Computed values

Crystal & Space group & System & Method & V/N [Å³ per atom] & expt. \\
\hline
NbMoWReSe8 & Pmm2 & +0.75% biaxial strain in the (010) plane & r2SCAN+D3(BJ) & 20.8 & - \\
LiNbO3-type zinc metatitanate & R3c & +2.4% axial strain in the [0001] direction & DFT (PBEsol) & 10.3 & - \\
stannite Cu2HgSnSe4 & - & +2% biaxial strain parallel to (001) & DFT (r2SCAN) & 25.0 & unstrained Cu2HgSnSe4 (I-42m): volume = 24.25 Å³/atom (diffraction) \\
TiW7 & P4/mmm & - & DFT (r2SCAN) & 15.9 & - \\